PtPdAu<sub>2</sub> [P2/m, No. 10], +1.5% [100] uniaxial strain / EAM (force field) / volume: 15.9 A^3/atom
ScAsO4 [I-4] / PBE / ΔE<sub>f</sub>: -2.18 eV per atom
Ge<sub>3</sub>Pb<sub>2</sub>C<sub>3</sub> [P3m1, No. 156] / RPBE / average DOS within approximately ±0.2 eV of the Fermi level: 0.204 states/eV per atom
ordered GeS<sub>0.25</sub>Se<sub>0.75</sub> [Pmc2<sub>1</sub>, No. 26], -1% [100] uniaxial strain / rev-vdW-DF2 / CBM effective mass: 0.24 m_0
B<sub>4</sub>N<sub>3</sub>P [Imm2, No. 44] / GFN1-xTB (tight binding) / frequency of the lowest Γ-point optical mode (negative values denote imaginary frequencies): -321.6 cm^-1
WMoSe<sub>2</sub>Te<sub>2</sub> [P3m1, No. 156] / PBE+D3(BJ) / volume: 21.9 A^3/atom
PtS<sub>2</sub> [P-3m1, No. 164] / optB88-vdW (remark: doubtful: it relaxed to a cell whose proportions differ from the given one's by over 8%) / shear modulus (VRH average): 34.78 GPa / Young's modulus (Voigt–Reuss–Hill average): 84.93 GPa / second-order elastic constant C<sub>11</sub>: 194.9 GPa / second-order elastic constant C<sub>12</sub>: 58.37 GPa / second-order elastic constant C<sub>13</sub>: 27.28 GPa
MoVTe4 [P-6m2] / r2SCAN (remark: doubtful: it includes the strain energy of another functional's geometry) / ΔE<sub>f</sub>: -0.36 eV per atom
2H-CuScO<sub>2</sub> / LDA / crystallographic density D<sub>x</sub>: 4.768 g cm⁻³ / mean distance to the closest neighbouring atom: 1.870 Å / lattice constant a: 3.174 Å / unit-cell parameter c: 11.22 Å / mean bond length between the Sc site and its 6 nearest neighbours: 2.091 Å [observed: a = 3.216, c = 11.407 Å (100 K, diffraction)]
ZnHgF<sub>3</sub> [R-3c, No. 167] / PBEsol (remark: without LO-TO splitting) / highest-frequency Γ mode without LO–TO splitting: 476 cm^-1
Pb<sub>4</sub>C<sub>3</sub>Ge [P-4m2, No. 115], at p = 2 GPa / PBE / volume: 21.9 A^3/atom
TaSbS<sub>5</sub> [I4mm, No. 107] / MACE-MPA-0 (machine-learned potential) / volume: 35.5 A^3/atom
BiCuTeO [P4/nmm] / LDA / volume: 18.6 A^3/atom
PbSrHf<sub>2</sub>O<sub>6</sub> [P4/mmm, No. 123], at p = 3 GPa / PET-OMat-S (machine-learned potential) (remark: without LO-TO splitting) / highest-frequency Γ mode without LO–TO splitting: 781 cm^-1
AlB2-type NbB<sub>2</sub> [P6/mmm, No. 191], +2% [0001] uniaxial strain / r2SCAN / frequency of the lowest Γ-point optical mode (negative values denote imaginary frequencies): 410.2 cm^-1
CoNi<sub>6</sub>Cu [P4/mmm, No. 123], -0.8% [001] uniaxial strain / MACE-MPA-0 (machine-learned potential) / strain-induced change in total energy: 0.337 meV atom⁻¹ / uniaxial normal stress (compression negative): -1.208 GPa